formula  symmetry  system  functional  remark  ε$_∞$  measured
diopside (calcium magnesium metasilicate)  C2/c  -  RPBE  -  2.95  -
fergusonite lanthanum niobate  -  -  PBE+D3  -  4.75  -
scheelite-type sodium periodate  -  -  revPBE+D3  -  3.14  -
lead difluoride  Fm-3m  -  r2SCANh  -  3.07  electronic permittivity = 2.9 (fluorite, approximate value)
beta-lithium gallium oxide  -  -  RPBE  -  3.29  electronic permittivity = 3.03 (along a, by spectroscopic ellipsometry)
SmScO3  Pnma  on the r2SCAN+D4 structure  r2SCAN meta-GGA  -  4.47  -
cubic BaSnO3  Pm-3m  on the r2SCAN+D4 structure  r2SCAN meta-GGA  -  4.33  electronic permittivity = 3.39 (cubic perovskite, single crystal)
Mg4Nb2O9  P-3c1  -  DFT-LDA  -  4.09  -
siderite (ferrous carbonate)  R-3c  on the r2SCAN+D3 structure  HSE06 hybrid DFT  on the structure from r²SCAN+D3  3.24  -
grossular (Al$_2$Ca$_3$Si$_3$O$_{12}$)  -  -  r2SCANh  -  2.98  -
fluorite cadmium(II) fluoride  Fm-3m  -  PBE+D3  -  2.85  electronic permittivity = 2.4
alpha-dibismuth trimolybdenum dodecaoxide  -  on the r2SCAN structure  r2SCAN with independent particles and HSE06's gap  -  5.30  -
chalcopyrite ZnGeP2  I-42d  on the r2SCAN structure  r2SCAN with independent particles and G0W0's gap  -  9.84  electronic permittivity = 10.07 (chalcopyrite)
B1 barium selenide  -  -  r2SCAN+rVV10  -  4.83  electronic permittivity = 4.97 (rock-salt)
LiZnPO4  Cc  on the r2SCAN+D4 structure  r2SCAN meta-GGA  -  2.58  -
wurtzite aluminum nitride  -  -  HSE06 hybrid DFT  -  4.14  electronic permittivity = 4.6
ZnY$_2$BaO$_5$  Pnma  -  DFT (PBE)  -  4.54  -
double perovskite barium gadolinium niobate  I4/m  -  HSE06 hybrid DFT  -  4.26  -
LaPO4  P21/c  -  r2SCAN meta-GGA  -  3.34  -
cobalt niobate  Pbcn  -  BLYP  -  7.14  -
Ba3MgNb2O9  P-3m1  -  r2SCANh  -  4.29  -
chalcopyrite ZnSiP2  I-42d  -  DFT (PBE)  -  10.6  electronic permittivity = 9.68 (along c, 300 K, infrared reflectivity)
NaCl-type lithium hydride  -  -  r2SCAN+D3  -  3.95  electronic permittivity = 3.6 (NaCl type, infrared reflectivity oscillator fit)
Pb4FeSb6S14  P21/c  on the r2SCAN structure  PBEsol+U  on the structure from r²SCAN  11.9  -